CaZn (Cmcm) by r2SCAN meta-GGA => volume 26.1 Å³ per atom
SrIrO4 (C2/c) by r2SCAN meta-GGA => volume 15.1 Å³ per atom
Mn3Ni7 (C2/m) by r2SCAN meta-GGA => volume 11.4 Å³ per atom
Cu3SI (P2_1) by r²SCAN+rVV10 => volume 19.2 Å³ per atom
Ni5O8 (C2/m) by r²SCAN+U => volume 9.5 Å³ per atom
Cu6ScO8 (Fm-3m) by r2SCAN meta-GGA => volume 12.5 Å³ per atom
Ca3Ir4Si4 (I-43m) by r2SCAN meta-GGA => volume 18.6 Å³ per atom [lab value: volume 18.55 Å³/atom (diffraction)]
PbHg8Zn7O16 (C2/m) by r²SCANh => volume 14.1 Å³ per atom
Ca23PdHf4O32 (Cmmm) by r2SCAN meta-GGA => volume 14.3 Å³ per atom
Ni8Sn7V(BO3)16 (R-3) by r²SCAN+U => volume 9.4 Å³ per atom
Ce4Si3S12 (R3c) by r2SCAN meta-GGA => volume 22.7 Å³ per atom [lab value: volume 22.33 Å³/atom (diffraction)]
Zr5P2Te4 (R-3m) by r²SCAN+rVV10 => volume 23.5 Å³ per atom
Pr3SeS2 (P-3m1) by r²SCAN+rVV10 => volume 25.2 Å³ per atom
magnesium thiochromite (Fd-3m) by r2SCAN meta-GGA => volume 18.8 Å³ per atom
Y3AlO6 (Cmc2_1) by r2SCAN meta-GGA => volume 13.0 Å³ per atom
PbAc4Se3 (I4/mmm) by r²SCAN+rVV10 => volume 33.7 Å³ per atom
Cu15Cd8TiSn8Te16S16 (P1) by r²SCAN+rVV10 => volume 25.2 Å³ per atom
Li4Pd3 (I4/mmm) by r2SCAN meta-GGA => volume 13.4 Å³ per atom
V3Zn (Cmmm) by r2SCAN meta-GGA => volume 13.4 Å³ per atom
CaPd6In6 (Immm) by r2SCAN meta-GGA => volume 19.1 Å³ per atom
Zn32O16TeS15 (I-4) by r²SCANh => volume 15.4 Å³ per atom
sigma-Ta11Rh4 by r2SCAN meta-GGA => volume 16.9 Å³ per atom
quadruple perovskite CaMn3V4O12 by r2SCAN meta-GGA => volume 10.0 Å³ per atom
YAgSe2 (P2_12_12_1) by HSE06 hybrid DFT => volume 25.0 Å³ per atom